BiMn2O6 (P-31m) by r2SCAN+rVV10 => shear modulus 90 GPa, Young's modulus 229 GPa
Al2SnSe (I-42d, tetragonal) by r2SCAN (remark: no self-trapped carrier was found) => hole self-trapping energy 0.00 eV
La2Ti2O7 (P21, monoclinic) by r2SCAN+rVV10 => shear modulus 73 GPa, Young's modulus 189 GPa
MoPd16Si15 (Cm, monoclinic) by r2SCAN => density 7.78 g/cm³, energy above competing phases 138 meV/atom, cohesive energy 4.83 eV/atom, states at Fermi level 0.30 per eV per atom
Fe8Co2Ga (C2/m, monoclinic) by r2SCAN => density 8.15 g/cm³, energy above competing phases 45 meV/atom, cohesive energy 4.60 eV/atom, states at Fermi level 0.45 per eV per atom
Zr3GeO8 (I-42m) by r2SCAN+rVV10 => density 6.01 g/cm³, energy above competing phases 0 meV/atom, cohesive energy 7.07 eV/atom
Sr3Al3N5 (P-1, triclinic) by an estimate of Ce³⁺'s light (PBEsol ΔSCF and a learned potential's force constants) => estimated Stokes shift of Ce³⁺ 0.29 eV, estimated width of each of Ce³⁺'s two emission bands at 300 K 221 meV
Sc5Hf5Ge6 (Amm2, orthorhombic) by r2SCAN (remark: 38% if the elements aren't told apart) => share of the equilibrium shape on its main form of face 26.2 %
Ti2Sn3O10 (Cmm2, orthorhombic) by an optimally tuned hybrid (PBE-based, with a spin-orbit correction) => theoretical excess of the least direct gap over the band gap, by the optimally tuned hybrid 0.00 eV
MgAl2Po4 (I-4, tetragonal) by DD-r2SCANH with spin-orbit coupling => theoretical band gap 1.28 eV
Zr35Ti36RhAl36 (R-3m, rhombohedral) by r2SCAN (remark: the magnetic order is undecided) => net magnetic moment 0.01 μB per atom
Ti10Ga3Sb3 (P-62m, hexagonal) by r2SCAN+rVV10 => net magnetic moment 0.00 μB per atom